Hg3ZnS2Te2 (space group Amm2)
functional: HSE06
calculated band-gap energy: 0.4 eV

ordered PbS$_{0.4}$Se$_{0.6}$ (space group No. 139)
functional: BEEF-vdW
atomic volume: 30 A^3/atom

Nd$_{3}$BaN (space group No. 221)
functional: PET-OMat-S (machine-learned potential)
longitudinal wave velocity of the polycrystalline aggregate: 3.022 km s⁻¹
v$_{t}$ (polycrystal): 1.497 km s⁻¹
Debye characteristic temperature from elastic data: 162.1 K

Ni4Zn3Al (space group I4/mmm), at 2.5 GPa
functional: HSE06
calculated band-gap energy: 0.0 eV

Cs$_{3}$La$_{3}$TeS$_{5}$ (space group No. 8)
functional: r²SCAN
E$_{form}$: -2.1 eV atom⁻¹

La$_{3}$YS$_{6}$ (space group No. 156)
functional: SCAN0
calculated band-gap energy: 4.0 eV

Ti$_{2}$VSi$_{3}$ (space group No. 38), -0.8% biaxial strain in the (100) plane
functional: r²SCAN
remark: without LO-TO splitting
ω$_{max}$(Γ): 419 1/cm

BaP (space group No. 71)
functional: PBEsol
lowest zone-centre optic mode frequency (negative when imaginary): 51.74 1/cm
Tr(κ$_{L}$)/3 at 300 K: 3.274 W/m-K
mean phonon thermal conductivity κ$_{ph}$ at 300 K, excluding phonon-isotope scattering: 3.281 W/m-K

Ag3AsO4 (space group P-43n)
functional: HSE06
calculated smallest direct gap: 1.379 eV
lab value: band gap 1.55 eV (powder, diffuse reflectance)

Pd3Al (space group I4/mcm)
functional: EAM (force field)
remark: doubtful
longitudinal wave velocity of the polycrystalline aggregate: 4.713 km s⁻¹
v$_{t}$ (polycrystal): 2.137 km s⁻¹
Debye characteristic temperature from elastic data: 289.9 K

Sr$_{4}$MgSe$_{5}$ (space group No. 166)
functional: r²SCAN
lowest zone-centre optic mode frequency (negative when imaginary): 47.62 1/cm
Tr(κ$_{L}$)/3 at 300 K: 2.412 W/m-K
phonon thermal conductivity perpendicular to the c-axis at 300 K: 2.155 W/m-K
κ$_{ph}$ ∥ c at 300 K: 2.925 W/m-K
mean phonon thermal conductivity κ$_{ph}$ at 300 K, excluding phonon-isotope scattering: 2.444 W/m-K

β′-MoO3 (space group P21/c), -1% biaxial strain in the (001) plane
functional: AK13
calculated smallest direct gap: 1.760 eV
lab value: MoO3 (orthorhombic alpha-MoO3, Pnma): smallest direct gap 3.2 eV (nanostructure, diffuse reflectance spectroscopy)